Computed values

| Compound | Space group | Case | Functional | Remark | ω_max(Γ) [cm-1] | measured |
|---|---|---|---|---|---|---|
| antiperovskite Sc3InN | Pm-3m | -1.5% biaxial strain in the (001) plane | DFT (PBEsol) | without LO-TO splitting | 528 | - |
| wurtzite GaN | - | -1% uniaxial strain along [1-100] | DFT (PBEsol) | without LO-TO splitting | 680 | unstrained GaN (P63mc): highest zone-centre phonon = 692 cm⁻¹ (300 K, inelastic x-ray scattering) |
| Pb3ZnSSe3 | R3m | - | DFT (PBE) | without LO-TO splitting | 284 | - |
| Al4As3Sb | Cm | - | GFN1-xTB (tight binding) | without LO-TO splitting | 367 | - |
| Li3Ga | Fm-3m | on the lattice of Li3Ag | MACE-MPA-0 (machine-learned potential) | without LO-TO splitting | 345 | - |
| hexagonal-diamond Ge | P6_3/mmc | -2.25% uniaxial strain along [11-20] | PET-OMAD-S (machine-learned potential) | without LO-TO splitting | 289 | unstrained Ge (4-layer polytype, P63/mmc): highest zone-centre phonon = 299 cm⁻¹ (powder, Raman) |
| Li3Cu | Pm-3m | - | DFT (PBEsol) | without LO-TO splitting | 429 | - |
| Ba2TiTaO6 | P4/mmm | +2.25% shear strain between [100] and [001] | SevenNet-0 (machine-learned potential) | without LO-TO splitting | 475 | - |
| rock salt InN | - | - | LAK | without LO-TO splitting | 254 | InN (F-43m): highest zone-centre phonon = 457 cm⁻¹ (film, Raman scattering) |
| AgAu4In | P-6m2 | - | MACE-MPA-0 (machine-learned potential) | without LO-TO splitting | 139 | - |
| AuCrO2 | R-3m | - | DFT (PBEsol) | not the ground state; without LO-TO splitting | 618 | - |
| Ti2GaAl | Cmmm | +0.75% uniaxial strain along [010] | DFT (PBE) | without LO-TO splitting | 327 | - |